First-principles data

compound  symmetry  case  method  volume [Å³/atom]  experimental value
C2Sb2O6S2  C2/c  under 6 GPa pressure  r²SCAN+D3(BJ)  14.5  -
ordered Hg0.75Zn0.25Te  Amm2  -  MACE-MPA-0 (machine-learned potential)  35.2  -
Li3UO4  P2/c  -  PBEsol  10.8  -
Ni5Ag3  Fmmm  [100] axis strained uniaxially by -1.2%  PBEsol  12.7  -
Cs2TeAt6  I4/mmm  -  PBEsol  46.1  -
Au4Sn  I4/m  -  PET-OMAD-S (machine-learned potential)  18.1  -
B2 MgY  -  -  MACE-MPA-0 (machine-learned potential)  27.6  volume = 27.37 Å³/atom (diffraction)
iridium monosilicide  P2_1/c  biaxial ε∥ = -2.4%, (001) plane  BEEF-vdW  13.8  unstrained IrSi (Pnma): volume = 13.99 Å³/atom (diffraction)
Y3Rh2Pt  P4/mmm  -  PBEsol  19.8  -
CS2  Cmce  at 4 GPa  BEEF-vdW  21.6  -
Co3Zn2B2  Cmmm  antiferromagnetic order between adjacent (100) planes  HSE06  10.3  -
C15Bi2O15W3  P-1  -  vdW-DF3-opt2  16.7  volume = 17.61 Å³/atom (diffraction)